DFT results

WC gives Sc2ZrPt3 in Immm a density of states within about 0.4 eV of the Fermi energy of 0.514 states/eV per atom.
r2SCAN+SOC gives ZrRuAg2 in P4/mmm an E_f of -0.12 eV per atom.
MACE-MPA-0 (machine-learned potential) gives Zn4HgSeTe4 in I-4 a C44 of 27.14 GPa, a Poisson's ratio ν_H in the Hill approximation of 0.309, a speed of sound (longitudinal, polycrystalline) of 3.421 km s⁻¹, a S-wave velocity of the polycrystalline material of 1.799 km s⁻¹ and an elastic Debye temperature θ_D of 193.3 K.
r²SCAN predicts that BaHgSe2 in Amm2 (ε_[100] = +1%, uniaxial) has a lowest Γ-point phonon frequency excluding acoustic modes (imaginary reported as negative) of 24.23 1/cm, an average high-frequency dielectric constant of 6.726 and a mean long-wavelength refractive index of 2.593.
PET-OMAD-S (machine-learned potential) predicts that SrYAl4 in F-43m has a volume of 21.2 Å3/atom.
Experiment gives unstrained Ti2N (P42/mnm) a volume of 12.37 Å³/atom (diffraction). PET-OMat-S (machine-learned potential) gives ε-Ti2N (ε_[110] = +0.75%, uniaxial) a volume of 12.5 Å3/atom.
PBEsol+DMFT predicts that PdPtSi in F-43m has a theoretical VBM–CBM gap of 0.00 eV.
PBEsol gives CsInTe2 in I-4m2 (remark: doubtful) an average high-frequency dielectric constant of 7.311, an average lattice thermal conductivity at room temperature of 1.160 W/m-K, a κ_ph(300 K) perpendicular to the c axis of 1.363 W/m-K, a c-axis component of the lattice thermal conductivity tensor at room temperature of 0.753 W/m-K, an isotopically pure lattice thermal conductivity κ_pure at room temperature, averaged over x, y and z of 1.167 W/m-K and a mean long-wavelength refractive index of 2.704.
HSE06 predicts that CoNi3Al8 in Pm-3m has a theoretical VBM–CBM gap of 0.00 eV.
HSE06 gives Mg2HgZn2Se5 in R3m (under uniaxial strain of +3% in the [11-20] direction, other dimensions fixed) a lowest Γ-point phonon frequency excluding acoustic modes (imaginary reported as negative) of 25.07 1/cm.
r2SCAN50 gives Cd3Hg2S4Te in Imm2 (at 1 gigapascals) a theoretical VBM–CBM gap of 2.98 eV.
HSE06 gives MgCd3SSe3 in R3m (biaxial ε_∥ = -1%, (0001) plane) an a of 4.223 angstrom, a length of lattice vector c of 42.13 angstrom, a theoretical density of 4.828 g/cm³, an average nearest-neighbor distance of 2.580 angstrom, a smallest first-neighbour distance of magnesium of 2.575 angstrom and a longest Mg–neighbour distance in the first coordination sphere of 2.577 angstrom.